formula  symmetry  system  theory  remark  result  lab value
orthorhombic B1 Ca2 Co2 Si1  Immm, orthorhombic  -  DFT-LDA  -  density of states within about 0.2 eV of the Fermi level 0.493 states/eV per atom  -
Ir2NiCuAl4  Cmmm  -  GGA-PBEsol  -  energy of formation -0.69 eV per atom  -
Ga2AlAsS3  Cm  -  PBE0-1/3  -  shear modulus (Hill average) 28.54 GPa; Young's modulus (Hill average) 70.84 GPa; highest zone-centre vibration of the computed cell 514.7 cm⁻¹; Poisson's ratio (Hill average) 0.241; longitudinal speed of sound in a polycrystal 4.853 km/s; transverse speed of sound in a polycrystal 2.835 km/s  -
monoclinic Cd2 S1 Se1 Te1 Zn1  C2, monoclinic  -  GGA-PBEsol  -  volume 26.8 Å³ per atom  -
rhombohedral Li1 Na1 O6 Te1 Ti1  R3, rhombohedral  -  QSGW  -  theoretical band gap 6.44 eV  -
K2LiSb  F-43m  -  MACE-MPA-0 (machine-learned potential)  -  lowest optical phonon at the zone centre (negative if imaginary) 99.18 cm⁻¹  -
trigonal C6 Nb2 Ta3 Ti1  P3m1, trigonal  -  HSE  -  theoretical band gap 0.00 eV  -
beta-TeO3  -  [0001] axis strained uniaxially by -0.8%  r2SCAN+D3(BJ)  -  volume 11.3 Å³ per atom  unstrained TeO3 (R-3c): volume 11.27 Å³/atom (diffraction)
Se1 Zn1  -  [110] axis strained uniaxially by +0.5%  PET-OMat-S (machine-learned potential)  -  volume 23.7 Å³ per atom  unstrained Se1 Zn1 (F-43m): volume 22.55 Å³/atom (diffraction)
cubic In1 O1 Sn3  Pm-3m, cubic  (001) biaxial strain, ε = -1%  GGA-PBEsol  -  density of states within about 0.2 eV of the Fermi level 0.399 states/eV per atom; energy relative to the unstrained cell 1.805 meV/atom; mean in-plane stress, positive in tension -1.276 GPa  -
monoclinic Bi1 Sb3 Se4 Te2  Pm, monoclinic  -  rVV10  doubtful: the gap is so narrow that the bands may be inverted  mean electron mass 0.11 electron masses  -
rhombohedral In2 P2 Sr1  R-3m, rhombohedral  keeping the CaIn2P2 lattice  vdW-DF-cx  -  theoretical smallest direct gap 0.408 eV  -
Ca2HgSSe2  Cmc21  -  r²SCAN  without LO-TO splitting  top optical phonon 283 cm⁻¹  -
monoclinic ordered In0.6Ga0.2Al0.2P  Cm, monoclinic  -  PET-OMat-S+D3(BJ) (machine-learned potential)  -  energy of formation -0.30 eV per atom  -
Sc6N3SO2  C2/m  -  SCAN  -  density of states within about 0.4 eV of the Fermi level 0.281 states/eV per atom  -
orthorhombic Pd4 Si1  Cmmm, orthorhombic  -  r²SCAN  -  volume 15.2 Å³ per atom  -
monoclinic B6 Cr3 Mo2 W1  C2, monoclinic  -  HSE  -  density of states within about 0.4 eV of the Fermi level 0.367 states/eV per atom  -
monoclinic ordered Si0.5Ge0.5SSe  P2_1, monoclinic  -  r2SCAN+D3(BJ)  -  mean electron mass 0.91 electron masses  -
monoclinic Cl2 Na1  C2/m, monoclinic  -  HSE  doubtful: it relaxed to a cell whose proportions differ from the given one's by over 8%  theoretical smallest direct gap 4.369 eV  -
orthorhombic Al1 Mg2 N1 O2  Cmc2_1, orthorhombic  -  GGA-PBEsol  doubtful  hole mass (harmonic mean over directions) 4.726 m_e  -
Rb3KI4  Cmmm  -3% biaxial strain in the (001) plane  HSE  -  theoretical smallest direct gap 4.861 eV  -
L10 MnRh  P4/mmm  -  DFT-LDA  -  volume 12.9 Å³ per atom  volume 13.75 Å³/atom (diffraction)
orthorhombic Au1 K1 O2  Cmcm, orthorhombic  biaxially strained by +1.5% in the (001) plane, cell otherwise fixed  GGA-PBEsol  without LO-TO splitting  top optical phonon 597 cm⁻¹  -
monoclinic La4 N2 Te3  C2/c, monoclinic  -  r²SCAN  doubtful  hole mass (harmonic mean over directions) 0.893 m_e  -